First-principles data

DFT (r2SCAN) predicts that half-Heusler IrTiSb (No. 216) has a volume of 19.3 Å³/atom.
Experimentally, ScTe (P63/mmc) has a volume of 24.71 Å³/atom (293 K, diffraction). DFT (r2SCAN) predicts that ScTe (P63/mmc) has a volume of 25.4 Å³/atom.
DFT (r2SCAN) gives Ru2LaGe2 (No. 139) a shear modulus of 66 GPa and a Young's modulus of 168 GPa.
r²SCAN+DMFT at 600 K with a fixed double counting predicts that Fe2Pr5B6 (No. 166) (remark: 4f levels left out) has a magnetic ions' share of the states at the poorer edge of the gap by DMFT, taken as 0 if there is no gap or a wide band sets it of 0.00 %.
r²SCAN+rVV10, Reuss's bound at 300 K gives Ga2Hg3S6 (No. 146) a Reuss bulk modulus at 300 K by r2SCAN of 40.0 GPa.
hybrid DFT (HSE06) gives Be17Ca12O29 (No. 216) a theoretical band gap of 5.05 eV.
DFT (r2SCAN) gives ZrGeO4 (I41/a) a net magnetic moment of 0.00 μB/atom.
DFT (r2SCAN) gives SnPbO4 (No. 65) a formation energy of -1.40 eV/atom.
r²SCAN+rVV10 predicts that a SnZnSbP(110) slab (No. 9) (remark: may be polar) has a surface energy of 0.76 J/m2.
r²SCAN+U gives NiGeO2 (No. 4) (remark: not an altermagnet) a spin polarisation of a current along its best direction of 0.00 %, a largest altermagnetic splitting of 0.00 eV and a mean altermagnetic splitting of 0.000 eV.
the RPA on a reaction (on r²SCAN's orbitals) gives ZnBeTe2 (I-42d) (reaction: release_Te) an energy to give off solid Te by the RPA of 1.11 eV per Te atom.
r²SCAN+U predicts that Fe2GeO5 (P-1) has a net magnetic moment of 0.00 μB/atom.